DFT results

Formula, Space group, Case, Functional, Remark, Net magnetic moment [μB/atom], experiment
Cr2HfZrN4, "Cmmm, no. 65", -, DFT (PBE), -, 0.73, -
MnFeCoNi9, "P4mm, no. 99", -, DFT (PBE), -, 1.12, -
CrMnPGe, "Cm, no. 8", "under uniaxial strain of -3% in the [100] direction, other dimensions fixed", LAK, doubtful, 0.00, -
AlInMnNi, P4/mmm, +1% biaxial strain in the (001) plane, WC, -, 0.66, -
Sr2RuSnO6, C2/m, -1% biaxial strain in the (100) plane, DFT (LDA), -, 0.20, -
KAgVF6, F-43m, -, DFT (PBE), -, 0.11, -
Sr2ZrRuO6, "I4/m, no. 87", (001) in-plane biaxial strain of +1.2%, DFT (r2SCAN), -, 0.20, -
cobalt monofluoride, "Fm-3m, no. 225", at a pressure of 10 GPa, DFT (LDA), -, 1.08, -
D019 Fe3Ga, -, -, DFT (PBE), -, 1.66, -
W2CoNi, "P4/mmm, no. 123", -, DFT (PBE), not the ground state, 0.15, -
TaNb2FeC2, "P63/mmc, no. 194", -, DFT (PBE), -, 0.00, -
NaCaNi2F7, "Imma, no. 74", -, DFT (r2SCAN), -, 0.00, -
Li2MnV3O8, "R3m, no. 160", "at 2 GPa, starting from the R3 structure", AM05+U, -, 0.57, -
HfVO4, "Pmc21, no. 26", -, HSEsol, -, 0.17, -
CoZnO2, P3m1, "+1.5% biaxial strain in the (0001) plane, other dimensions held", DFT (PBE), not the ground state, 0.75, -
Co3Ni3Cd2N2, "Pmmm, no. 47", -, BLYP, -, 0.32, -
Fe2Pt3Ni3, "P4mm, no. 99", "under uniaxial strain of +2% in the [001] direction, other dimensions fixed", revTPSS, -, 1.18, -
lead iron tantalate, "Pmm2, no. 25", -, rSCAN, not the ground state, 0.49, -
CuCoAsO4, "Cmcm, no. 63", -, DFT (r2SCAN), -, 0.00, -
fct iron platinum, -, at a pressure of 10 GPa, DFT (PBE), -, 1.61, FePt (P4/mmm) at ambient pressure: net moment = 1.7 μB/atom
tetragonal strontium nickel tungstate, -, -, DFT (PBEsol), -, 0.20, -
MnTe, P63/mmc, +1.5% biaxial strain in the (11-20) plane, DFT (r2SCAN), -, 0.00, -
Ni3O2F4, "Pmn21, no. 31", -, DFT (LDA), not the ground state, 0.43, -
stannite copper manganese tin sulfide, -, -, DFT (PBE), -, 0.61, "saturation moment per atom = 0.5875 μB (in a saturating field, 1.4 K, vibrating-sample magnetometry)"
FeRu, "Pm-3m, no. 221", (001) in-plane biaxial strain of +2%, DFT (r2SCAN), -, 0.00, -
MnFePt2, Pmmm, -, DFT (PBEsol), not the ground state, 1.86, -
NiFe, "R-3m, no. 166", (0001) in-plane biaxial strain of +1%, DFT (PBE), -, 1.64, "unstrained Fe0.5Ni0.5 (alloy, Fm-3m): saturation moment per atom = 1.69 μB (experimental value quoted from Swartzendruber et al.)"
Sr2Mn2O5, "P4/mmm, no. 123", initialized in the P4/mmm phase, DFT (PBEsol), not the ground state, 0.77, -
Co3In4Ga3, Im-3m, -, DFT (PBE), -, 0.07, -
VMoSSeTe2, "P3m1, no. 156", at a pressure of 1 GPa, WC, -, 0.12, -
PtReSe4, "P3m1, no. 156", at a pressure of 0.5 GPa, DFT (PBE), -, 0.15, -
EuGaO3, "C2/m, no. 12", -, DFT (PBEsol), -, 1.20, -